First-principles data

Hf₁₁VO₂₄ (Pmm2, orthorhombic) | CHGNet 0.3.0 (machine-learned potential) | average volume per atom: 11.3 Å³ per atom
HfIn (Pm3̄m, cubic) | r2SCAN meta-GGA | average volume per atom: 21.5 Å³ per atom
InBP₂ (R3m, rhombohedral) | DFT (PBEsol) | average volume per atom: 17.8 Å³ per atom
Hf₂ZrCN₂ (C2, monoclinic), Imm2 ordering | DFT (PBEsol) | average volume per atom: 11.8 Å³ per atom
β′-MgAg | r2SCAN meta-GGA | average volume per atom: 18.0 Å³ per atom [lab value: volume = 16.85 Å³/atom (diffraction)]
scheelite LaNbO₄, +2% biaxial strain parallel to (001) | PET-OMAD-S (machine-learned potential) | average volume per atom: 14.4 Å³ per atom [lab value: unstrained LaNbO4 (C2/c): volume = 13.85 Å³/atom (diffraction)]
SiGe (P3m1), +1.6% biaxial strain in the (0001) plane | Tersoff (force field) | average volume per atom: 21.8 Å³ per atom
TiBiFe₂O₆ (R3, rhombohedral), -1% biaxial strain parallel to (0001) | DFT (PBEsol) | average volume per atom: 11.2 Å³ per atom
Pb₆GaBi (R3̄m, rhombohedral) | PET-OMat-S (machine-learned potential) | average volume per atom: 31.1 Å³ per atom
Hf3ZrSe8 (C2/m) | PET-OMat-S+D3(BJ) (machine-learned potential) | average volume per atom: 24.3 Å³ per atom
Sm₂Fe₉Co₆Al₂ (R3̄m, rhombohedral) | DFT (PBE) | average volume per atom: 13.5 Å³ per atom
Sr2RuSnO6 (C2/m) | DFT (PBE) | average volume per atom: 13.2 Å³ per atom
YSc₃Al₂N₆ (C2, monoclinic) | r2SCAN meta-GGA | average volume per atom: 11.0 Å³ per atom
MgHgTe2 (P4/mmm) | MACE-MPA-0 (machine-learned potential) | average volume per atom: 28.8 Å³ per atom
FeIrMn2 (Fm-3m), -1% uniaxial strain along [001] | DFT (PBE) | average volume per atom: 12.7 Å³ per atom
Ti₂ZnN₂ (P4mm, tetragonal) | PET-OMAD-S (machine-learned potential) | average volume per atom: 14.5 Å³ per atom